formula & space group & system & theory & remark & result & experiment \\
\hline
TiSe & P4/mmm & - & r²SCAN & - & V/N 16.4 Å^3/atom & TiSe (P63/mmc): volume 17.06 Å³/atom (diffraction) \\
AlCd₂PN₄ & Pmn2₁ & - & PBEsol & - & wavenumber of the lowest-lying optical phonon at the Brillouin zone centre (negative if imaginary) 78.41 cm-1 & - \\
Cs3Bi2Br9 & P-3m1 & +1.5% biaxial strain in the (0001) plane & rev-vdW-DF2 & - & calculated minimum direct band gap 2.356 eV & unstrained Cs3Bi2Br9 (P-3m1): band gap 2.5 eV \\
Ga₄ZnAs₄S & R3m & - & PET-OMat-S (machine-learned potential) & - & V/N 23.2 Å^3/atom & - \\
stannite-type HgCu₂SiTe₄ & - & (110) in-plane biaxial strain of +1% & PBEsol & - & wavenumber of the lowest-lying optical phonon at the Brillouin zone centre (negative if imaginary) 36.11 cm-1 & - \\
intermetallic YTi₃ & Cmcm & keeping the ScTi₃ lattice & HSE12s & - & calculated band gap Eg 0.00 eV & - \\
AgAsO₃ & C2/m & - & HISS+SOC & - & V/N 12.0 Å^3/atom & AgAsO3 (Pca21): volume 13.57 Å³/atom (diffraction) \\
Ca2Mn3As2O2 & I-4m2 & - & r²SCAN & without LO-TO splitting & ω_max(Γ) 544 cm-1 & - \\
strontium tin telluride (SrSn₂Te₃) & P-3m1 & - & r²SCAN & - & calculated density 5.679 g/cm3; ⟨dNN⟩ 3.236 Å; lattice parameter along the a axis 4.594 Å; unit-cell parameter c 11.32 Å; mean bond length between the Sr site and its 6 nearest neighbours 3.330 Å & - \\
LiThNSe & R-3m & +4.5% shear strain between [11-20] and [1-100] & PBEsol & - & E(ε) − E(0) 5.061 meV/atom; shear stress 1.937 GPa & - \\
tellurantimony (Sb₂Te₃) & - & +2.4% [11-20]/[0001] shear strain & r²SCAN+D3(BJ) & - & ⟨dNN⟩ 3.023 Å; shortest Sb–neighbor distance in the first coordination shell 2.991 Å; d_max from Sb to its first coordination shell 3.167 Å & - \\
silver calcium lead chloride (Ag₂CaPbCl₆) & R3 & - & PBEsol & - & me* 1.13 mₑ & - \\